First-principles data

With r²SCANh, we obtain for Mg8Cd4Zn3SnS16 (space group Cm) (no spin) a computed band gap of 2.0 eV.
Calculations on LiInGe2O6 (space group C2/c) with hybrid DFT (HSE06) yield a computed band gap of 4.4 eV.
Calculations on wurtz-stannite Ag2CdSiS4 with r²SCANh yield a computed band gap of 2.2 eV. In the lab, it shows a band gap of 2.56 eV (powder, diffuse reflectance).
With r²SCAN+rVV10, we obtain for CdAlSbSe (space group R3m) a computed band gap of 0.9 eV.